{"formula": "gamma-lithium aluminate", "case": "(001) surface, 9.4 Å thick", "xc": "PBE+D3(BJ)", "theoretical smallest direct gap [eV]": 3.807}
{"formula": "WMoSe4", "sg": "Pmma", "case": "sheet, 1 layer", "xc": "DFT (LDA)", "theoretical smallest direct gap [eV]": 1.593, "measured": "bulk WMoSe4 (alloy, P63/mmc): smallest direct gap 1.6 eV (80 K, reflectance)"}
{"formula": "KLuF₄ (potassium lutetium tetrafluoride)", "sg": "R3̄m", "case": "(112̄0) surface, 3.9 Å thick", "xc": "HSE06@PBE", "theoretical smallest direct gap [eV]": 8.932}
{"formula": "TlGa₃Ge₄Te₄", "sg": "Cm", "case": "two-dimensional crystal, 2-layer stack", "xc": "revPBE+D3(BJ)", "remark": "doubtful: the gap is so narrow that the bands may be crossed or inverted", "theoretical smallest direct gap [eV]": 0.238}
{"formula": "TeO₂ (tellurium dioxide)", "case": "slab model of the (001) surface, roughly 9 angstroms thick", "xc": "HSE06@PBE", "theoretical smallest direct gap [eV]": 3.880}
{"formula": "hexagonal zinc sulfide", "case": "(112̄0) surface, 3.8 Å thick", "xc": "HSE06@PBE", "theoretical smallest direct gap [eV]": 4.233, "measured": "bulk ZnS (2H, P63mc): band gap 3.91 eV (2 K, gap at Gamma)"}
{"formula": "GaAlSbAs", "sg": "R3m", "case": "(112̄0) surface, 4.2 Å thick", "xc": "HSEsol", "theoretical smallest direct gap [eV]": 2.230}
{"formula": "SiGe", "sg": "P3m1", "case": "(112̄0) surface, hydrogen-terminated film, 7.9 Å thick", "xc": "HSE03", "theoretical smallest direct gap [eV]": 1.711}
{"formula": "MgZnSSe", "sg": "P3m1", "xc": "PBE0@PBE", "theoretical smallest direct gap [eV]": 3.495}
{"formula": "Li₃N (lithium nitride)", "sg": "P6/mmm", "case": "(101̄0) surface, 18.8 Å thick", "xc": "HSE06@PBE", "remark": "doubtful: the cell may not be fully relaxed", "theoretical smallest direct gap [eV]": 2.090}
{"formula": "HfPtS₄ (hafnium platinum sulfide)", "sg": "P2/m", "case": "two-dimensional crystal, 3-layer stack", "xc": "HSE06@PBE", "theoretical smallest direct gap [eV]": 1.923}
{"formula": "GaVC₂ (gallium vanadium carbide)", "sg": "P6₃mc", "case": "(112̄0) surface, 8.2 Å thick", "xc": "DFT (LDA)", "theoretical smallest direct gap [eV]": 0.441}
{"formula": "Ga2AlAsSb2", "sg": "Imm2", "xc": "GLLB-SC", "theoretical smallest direct gap [eV]": 0.395}
{"formula": "Sr-Mg-Bi compound SrMg₂Bi₂", "sg": "P3̄m1", "case": "(112̄0) surface, 7.3 Å thick", "xc": "HSE06@PBE", "theoretical smallest direct gap [eV]": 0.980}
{"formula": "MgCd₂SeTe₂", "sg": "Cm", "xc": "HSE06@PBE", "theoretical smallest direct gap [eV]": 1.766}
{"formula": "PbBr₂ (lead bromide)", "sg": "R3̄m", "xc": "DFT-HSE06", "theoretical smallest direct gap [eV]": 3.355, "measured": "PbBr2 (Pnma): band gap 4.23 eV (from exciton spectrum)"}